Calculated properties

As2Cl8O3Te2 in #82 by r2SCAN+rVV10 => average volume per atom 26.2 Å³ per atom
GeTc2Ti in #225 by r2SCAN => formation energy from the elements -0.41 eV/atom
MoO5Pb2 in #12 by G0W0@r2SCAN (with r2SCAN's spin-orbit coupling added) => theoretical lowest direct G₀W₀ quasiparticle gap including SOC 4.71 eV, theoretical Eg,dir − Eg (G0W0+SOC) 0.25 eV
Al2Hf6Ir in #189 by r2SCAN => formation energy from the elements -0.49 eV/atom
O5SZr in #15 by r2SCAN, of the electrons alone, at long wavelengths => refraction index 1.795, birefringence 0.305
Ba2ZnWO6 in Fm-3m by HSE06, of the electrons alone, at long wavelengths => birefringence 0.000, refraction index 2.080
BBaF5 in #143 by r2SCAN+rVV10 => low-frequency dielectric constant 7.4
TbWC2 in Pnma by r2SCAN (remark: 4f moments left out) => magnetic moment per atom 0.00 Bohr magnetons per atom
SrSn2As2 in R-3m by rev-vdW-DF2 => formation energy from the elements -0.60 eV/atom
CuSbTe2 in #156 by HSE06 => theoretical Eg (direct) 0.88 eV, mass per unit volume 6.42 g/cc, signed distance to the hull of all other phases (positive above) 21 meV atom⁻¹
F17Ge2Lu3 in #2 by r2SCAN => optical dielectric constant 2.18, lowest zone-center optical phonon frequency 43 cm⁻¹, maximum phonon frequency ω_max at Γ (with NAC) 697 cm⁻¹
Ta2Ga6SnC in R-3m by PBEsol => magnetic moment per atom 0.00 Bohr magnetons per atom
I4N2Zr3 in #156, temperature: 300 by Boltzmann equation in PET-MAD, on a structure that the potential relaxed and DFT didn't => MLIP-BTE ⟨κ_lat⟩ at 300 K 8.69 W/m-K, κL along the highest-κL direction (BTE, MLIP, 300 K) 12.71 W/m-K, lattice thermal conductivity along the least conductive direction at 300 K (BTE, machine-learned potential) 0.64 W/m-K, ratio of κL along the most conductive direction to that along the least conductive at 300 K (Boltzmann transport, ML interatomic potential) 19.82, average isotopically pure lattice thermal conductivity at 300 K (BTE, machine-learning potential) 8.75 W/m-K, mean frequency-normalised phonon linewidth at 300 K from MLIP-based Boltzmann transport 1.3 %
demicheleite-(I) (BiIS) by r2SCAN+rVV10 => theoretical Eg (direct) 2.09 eV [expt.: smallest direct gap 1.63 eV (room-temperature photoluminescence peak)]
Ag4CdLi2Ti3 in #123 by r2SCAN => average volume per atom 16.8 Å³ per atom
In3Li2Mg2P5 in #119 by r2SCAN+rVV10 => mass per unit volume 3.59 g/cc, signed distance to the hull of all other phases (positive above) 34 meV atom⁻¹, crystal binding energy relative to isolated atoms 3.30 eV/atom